Compound, Space group, Case, Theory, Remark, Result, experiment
Sb2Se2Te, "R-3m, No. 166", +2% isotropic strain within the (0001) plane, PBE+D3(BJ), -, "energy relative to the unstrained cell 5.383 meV/atom; mean in-plane stress, positive in tension 1.531 GPa", -
AlIn2AsSb2, "P3m1, No. 156", "+3% biaxial strain parallel to (0001), zero out-of-plane strain", PBEsol, -, "energy relative to the unstrained cell 19.22 meV/atom; mean in-plane stress, positive in tension 3.132 GPa", -
SrCaHfTiO6, I-4, -, PBEsol, -, formation energy -3.37 eV/atom, -
AlCuO2, "P3m1, No. 156", -, HSEsol, -, computed band gap 0.00 eV, -
ScNbSe6, -, sheet, PBE, -, formation energy -0.84 eV/atom, -
Sn2AlAgK4, "C2/m, No. 12", -, PBE, doubtful: the gap is so narrow that the bands may be inverted, hole mass (harmonic mean over directions) 0.843 m_e, -
InAg, "P-6m2, No. 187", "+4.5% biaxial strain parallel to (0001), zero out-of-plane strain", PBEsol, -, computed band gap 0.00 eV, -
2H-SiC, -, -, GW (G0W0 from PBE), -, computed band gap 3.17 eV, "band gap 3.3 eV (2H, 298 K, indirect, approximate)"
ordered Sn0.125Si0.875C, "Pm, No. 6", -0.75% isotropic strain within the (001) plane, GFN1-xTB (tight binding), -, electron effective mass 0.58 m_e, -
NiPtCo6, "P-6m2, No. 187", +1.6% [0001] uniaxial strain, r²SCAN, -, magnetic moment 1.49 μB/atom, -
Ga5BN4As2, "P3m1, No. 156", -, PET-MAD-S 1.6 (machine-learned potential), -, lowest optical phonon at the zone centre (negative if imaginary) 50.00 cm⁻¹, -
tetragonal TiPbO3, "P4mm, No. 99", +2% isotropic strain within the (110) plane, HSE06, -, computed band gap 2.93 eV, -
Pd2LaAs2, "I4/mmm, No. 139", -, RPBE, -, volume 20.4 Å³/atom, -
w-BN, "P6_3mc, No. 186", +3% [0001] uniaxial strain, LDA, -, mean transverse strain -0.151 %, -
Fe2PBr, "R-3m, No. 166", -, PET-OMat-S (machine-learned potential), -, volume 15.6 Å³/atom, -
SnGeTe2, Pmn21, +1.6% biaxial strain in the (010) plane, rVV10, -, longest distance from Te to its first shell of neighbours 3.050 Å; strain normal to the (010) plane -0.805 %, -
ordered K0.5Li0.5Ta0.5Nb0.5O3, "R3, No. 146", -, PBE, -, lattice constant a 5.624 Å; lattice constant c 14.12 Å; density 5.357 g/cm³; mean distance to the nearest neighbour 2.010 Å, -
alpha-PbO2-type TiO2, -, +1% isotropic strain within the (010) plane, PBEsol, -, volume 10.3 Å³/atom, unstrained TiO2 (P42/mnm): volume 10.41 Å³/atom (diffraction)
Ba2BiTaO6, Pmm2, -, PBEsol, -, volume 17.4 Å³/atom, -
Ni2ZnSi, Fm-3m, on the lattice of Ni2ZnGe, PBEsol, -, bulk modulus 152 GPa, -
InGa4AlP6, P3m1, -, GFN1-xTB (tight binding), -, shear modulus (Hill average) 36.41 GPa; Young's modulus (Hill average) 93.30 GPa; elastic constant C11 121.4 GPa; elastic constant C12 49.31 GPa; elastic constant C13 37.09 GPa; elastic constant C33 151.1 GPa, -
Ti3CaBa2O9, "Cmmm, No. 65", -, HSE06, -, computed band gap 3.29 eV, -
VTi3O6, "R3, No. 146", -, rev-vdW-DF2, doubtful, density of states within about 0.2 eV of the Fermi level 0.281 states/eV per atom; spin polarisation near the Fermi level -52.11 %, -
GeSe, "P6_3/mmc, No. 194", -, PET-OMAD-S (machine-learned potential), doubtful: it includes the strain energy of another functional's geometry, formation energy -0.17 eV/atom, GeSe (Pnma): formation enthalpy -50.3 kJ/mol (298.15 K)
BaNa2NI, "P4/mmm, No. 123", -, PW91+SOC, -, computed band gap 0.00 eV, -
wurtzite GaAs, P63mc, "+3.6% uniaxial strain along [0001], other dimensions held", MS2, without LO-TO splitting, highest zone-center phonon 266 cm-1, "GaAs (P63mc): highest zone-centre phonon 267 cm⁻¹ (nanostructure, Raman scattering at room temperature)"
InScN2, R3m, -, PET-OMat-S (machine-learned potential), -, elastic constant C44 37.01 GPa; Poisson's ratio (Hill average) 0.333; longitudinal speed of sound in a polycrystal 6.129 km/s; transverse speed of sound in a polycrystal 3.064 km/s; elastic Debye temperature 411.7 K, -
Ru2CuTi, "R3m, No. 160", -, PET-OMat-S (machine-learned potential), -, lowest optical phonon at the zone centre (negative if imaginary) -43.47 cm⁻¹, -
ReSSe, "P6_3mc, No. 186", -, LDA, -, density of states within about 0.2 eV of the Fermi level 0.689 states/eV per atom, -
HgAg, "Pm-3m, No. 221", -, revPBE, -, volume 21.4 Å³/atom, -
Sb2Te3, -, two-dimensional crystal, r²SCAN, -, electron effective mass 0.11 m_e, -
PtCu3Sn4, P2/m, -2% biaxial strain in the (010) plane, vdW-DF-cx, doubtful, density of states within about 0.2 eV of the Fermi level 0.345 states/eV per atom, -